Compound; Symmetry; System; Functional; Remark; Result; expt.
MoFeCuMg; P4mm; -; DFT (PBEsol); -; theoretical band gap 0.00 eV; -
NbSnS4; P-6m2; -; DFT (LDA); -; theoretical band gap 0.00 eV; -
ordered CuAl0.5Ga0.5O2; P-3m1; -; DFT (PBE); without LO-TO splitting; highest zone-center phonon frequency 746 cm⁻¹; -
CoPt; Pm-3m; -; DFT (PBEsol); without LO-TO splitting; highest zone-center phonon frequency 208 cm⁻¹; -
rutile SnO2; P42/mnm; -; DFT (PBEsol); -; "elastic constant C33 409.6 GPa; elastic constant C44 90.94 GPa; Poisson's ratio (Hill average) 0.300; longitudinal speed of sound in a polycrystal 6.744 km/s; transverse speed of sound in a polycrystal 3.605 km/s; elastic Debye temperature 521.9 K"; C33 449.6 GPa (single crystal), C44 103.1 GPa (cassiterite (rutile structure), 298 K), Poisson's ratio 0.294 (rutile, 298 K, Hill average from single-crystal constants, ultrasonic pulse), longitudinal speed of sound 6.91 km/s (polycrystal, ultrasonic), transverse speed of sound 3.75 km/s (polycrystal, ultrasonic), Debye temperature 570 K
ZrFeSi; Pnma; -; DFT (PBE); -; volume 14.9 Å³ per atom; -
ordered Sn0.5Ge0.5C; Cm; +0.5% equibiaxial strain in (001); HSE06@PBE; -; theoretical smallest direct gap 2.745 eV; -
YPb3; Pm-3m; constrained to the CaPb3 lattice; SCAN; doubtful: the k-mesh, or the interpolation on it, may be too coarse; "density of states within about 0.2 eV of the Fermi level 0.483 states/eV per atom; mean Fermi velocity 6.649 10⁵ m/s"; -
B2 TiCo; Pm-3m; -2.25% uniaxial deformation along [111], cell otherwise fixed; MEAM (force field); -; "energy relative to the unstrained cell 7.153 meV/atom; uniaxial stress, positive in tension -8.375 GPa"; -
CsTlF3; Fm-3m; -; PET-MAD-S 1.6 (machine-learned potential); -; volume 21.9 Å³ per atom; -
ordered Sc0.5Al0.5N; P4/mmm; strained +1.5% in shear between [100] and [001]; DFT (PBEsol); -; "hole mass (harmonic mean over directions) 0.297 m_e; energy relative to the unstrained cell 1.409 meV/atom; shear stress 3.034 GPa"; -
Zr4Co7Ge6; Im-3m; -; DFT (PBE); -; "lattice constant a 7.879 Å; density 8.238 g/cm³; mean distance to the nearest neighbour 2.520 Å; shortest distance from Zr to its first shell of neighbours 2.786 Å; longest distance from Zr to its first shell of neighbours 2.838 Å"; -
VMoN2; P-3m1; P-3m1 order with 12% unlike pairs; DFT (PBEsol); -; formation energy -0.99 eV per atom; -
Ti2N2O; Cmc21; -; AM05+U; -; mean electron effective mass 0.94 electron masses; -
Lu3VO7; C2221; -; PBE+U; -; net magnetic moment 0.00 μB per atom; -
SrTiO3; P63/mmc; +1% strain applied along the [1-100] axis; rigid-ion Morse (force field); -; volume 12.6 Å³ per atom; unstrained SrTiO3 (Pm-3m): volume 11.91 Å³/atom (diffraction)
ZrTi3O8; Cm; at 10 GPa; GFN1-xTB (tight binding); -; volume 10.6 Å³ per atom; -
SnPbO3; Amm2; -3.6% biaxial strain in (001), no Poisson relaxation; DFT (LDA); -; mean electron effective mass 0.31 electron masses; -
TiMoS2Se2; P3m1; +4.5% equibiaxial strain in (0001); rVV10; doubtful; density of states within about 0.2 eV of the Fermi level 0.278 states/eV per atom; -
AlWN2; R-3m; -; DFT (PBEsol); -; volume 9.1 Å³ per atom; -
Al12As9SbP2; Pm; -; DFT (PBE); -; "shortest distance from P to its first shell of neighbours 2.400 Å; longest distance from P to its first shell of neighbours 2.424 Å"; -
GaVCSn; P3m1; -; DFT (PBEsol); -; "density of states within about 0.2 eV of the Fermi level 0.630 states/eV per atom; mean Fermi velocity 2.498 10⁵ m/s; largest spin moment on one atom 0.000 μB"; -
CaLu2ZrCu4; R-3m; -1.5% uniaxial strain along [0001]; DFT (PBE); -; mean transverse strain 0.380 %; -
WTiO4; I-4m2; -1% equibiaxial strain in (001); SCAN; -; density of states within about 0.2 eV of the Fermi level 0.293 states/eV per atom; -